As measured, AlTaO4 (C2/m) has a volume of 11.73 Å³/atom (diffraction). PBE gives aluminum orthotantalate (space group P2/c, #13) a volume of 10.3 Å³ per atom.

As measured, Ge (Fd-3m) has a volume of 22.64 Å³/atom (298 K, diffraction). r2SCAN predicts that 4H-germanium (space group P63/mmc, #194) has a volume of 22.8 Å³ per atom.

PBEsol gives wurtzite tin monocarbide a volume of 15.9 Å³ per atom.

r2SCAN gives Ga6LaLi (space group P4/mmm, #123) a volume of 19.0 Å³ per atom.

PBE gives L10 AgAu (space group P4/mmm, #123) a volume of 17.8 Å³ per atom.

PBE gives AsCuPPd2 (space group Pmm2, #25) a volume of 18.2 Å³ per atom.

r²SCAN+D3(BJ) gives ordered Hf0.5Ti0.5S2 (space group C2/c, #15) a volume of 20.6 Å³ per atom.

LDA predicts that ZrSnSe4 (space group P2/m) has a volume of 24.4 Å³ per atom.